Simulation summary

| Crystal | Symmetry | System | Method | Net moment [μB per atom] | lab value |
|---|---|---|---|---|---|
| MnCo2Pd | P4mm, no. 99 | - | DFT-LDA | 1.82 | - |
| Ag3NiO3 | P42/mnm, no. 136 | - | PBE+U | 0.00 | - |
| MoOS | F-43m | +5.4% shear strain between [001] and [110] | SCAN | 0.67 | - |
| Mn3AgO6 | Cc, no. 9 | - | PBE+U | 1.00 | - |
| Cu5Co3 | Im-3m, no. 229 | - | GGA-PBEsol | 0.47 | - |
| Mn2STe | P3m1, no. 156 | - | GGA-PBEsol | 0.00 | - |
| calcium ferrite (CaFe2O4) | - | - | r2SCAN meta-GGA | 0.00 | - |
| BaFe2HfO6 | P4/mmm, no. 123 | - | HSEsol | 1.00 | - |
| NiMn2NbO8 | C2/c, no. 15 | - | r2SCAN meta-GGA | 0.58 | - |
| Cu2Cd3Sn3O8 | P4mm | - | PBE+D3(BJ) | 0.01 | - |
| hcp Tm | - | (0001) in-plane biaxial strain of +1.5% | GGA-PBE | 1.15 | unstrained Tm (P63/mmc): saturation moment per atom 7.14 μB (low-temperature saturation magnetization) |
| AuNiO2 | P63/mmc, no. 194 | under uniaxial strain of +3% in the [1-100] direction, other dimensions fixed | DFT-LDA | 0.14 | - |